OZr$_{3}$ (P6$_{3}$22), -1% uniaxial strain parallel to [11-20] by MACE-MPA-0 (machine-learned potential) => elastic strain energy 0.862 meV per atom, uniaxial stress σ (positive in tension) -1.484 GPa
LiCoPO4 (Pnma, orthorhombic) by SevenNet-0 (machine-learned potential) => average volume per atom 10.2 Å^3/atom [measured: volume 10.16 Å³/atom (298 K, diffraction)]
AuGe$_{2}$SbTe$_{5}$ (P3m1) by rev-vdW-DF2 => a-axis lattice constant 4.232 angstrom, unit-cell parameter c 16.03 angstrom, density ρ 7.362 g/cm3, mean NN distance 2.940 angstrom
Ga$_{2}$NPSr$_{4}$ (Amm2) by MACE-MPA-0 (machine-learned potential) => formation energy from the elements -0.54 eV atom⁻¹
InLiO (P4/mmm) by GGA-PBEsol => electronic density of states near the Fermi level (within about 0.4 eV) 0.166 states/eV per atom
GeO$_{8}$Si$_{2}$Zr (P2/m) by WC => harmonic mean of the directional hole effective masses 1.601 m_0
Al$_{5}$As$_{7}$GaIn (Cm), +2% uniaxial strain parallel to [010] by GGA-PBE => harmonic mean of the directional hole effective masses 0.170 m_0, elastic strain energy 2.836 meV per atom, uniaxial stress σ (positive in tension) 1.872 GPa
HfN$_{5}$Nb$_{2}$Zr$_{2}$ (Immm), (001)-plane biaxial strain: +2% by GGA-PBEsol => maximum distance from Nb to its first-shell neighbors 2.284 angstrom, lattice strain perpendicular to the (001) planes -1.589 %
GeNiPtSi (P2$_{1}$/m), +1% uniaxial strain parallel to [100] by MACE-MPA-0 (machine-learned potential) => elastic strain energy 0.615 meV per atom, uniaxial stress σ (positive in tension) 1.333 GPa
HfW2N3 (P2/m), at 5 GPa by r²SCAN => electronic density of states near the Fermi level (within about 0.4 eV) 0.509 states/eV per atom
LaZrNO2 (Pmma), at 2.5 GPa by r²SCAN => average volume per atom 14.2 Å^3/atom
cubic Li$_{3}$Sb, using the Li$_{3}$Bi cell parameters by PBE+D3 => lowest zone-centre optic mode frequency (negative when imaginary) 150.6 cm-1